Co6Pd [No. 12] by PBEsol → lattice constant a 7.908 Å, lattice constant b 3.535 Å, lattice constant c 5.591 Å, density 9.871 g/cm³, mean distance to the nearest neighbour 2.415 Å, β of the conventional cell 98.00 °
Mn2CoNiSb2 [R3m], at 6 GPa by PBEsol → lattice constant a 4.020 Å, lattice constant c 19.75 Å, density 8.488 g/cm³, mean distance to the nearest neighbour 2.453 Å, shortest distance from Sb to its first shell of neighbours 2.449 Å, longest distance from Sb to its first shell of neighbours 2.484 Å
BaFeO3 [No. 221] by LDA → lattice constant a 3.865 Å, density 6.934 g/cm³, mean distance to the nearest neighbour 2.093 Å, shortest distance from Fe to its first shell of neighbours 1.933 Å, longest distance from Fe to its first shell of neighbours 1.933 Å; vs measured: a = 3.97 Å (cubic perovskite, powder); BaFeO3 (perovskite type): density 6.303 g/cm³ (X-ray cell volume)
10H-SiC [No. 156] by PBEsol → lattice constant a 3.084 Å, lattice constant c 25.23 Å, density 3.204 g/cm³, mean distance to the nearest neighbour 1.888 Å, shortest distance from C to its first shell of neighbours 1.887 Å, longest distance from C to its first shell of neighbours 1.897 Å; vs measured: a = 3.079, c = 25.184 Å (α-SiC X, hexagonal); SiC (4H, P63mc): density 3.235 g/cm³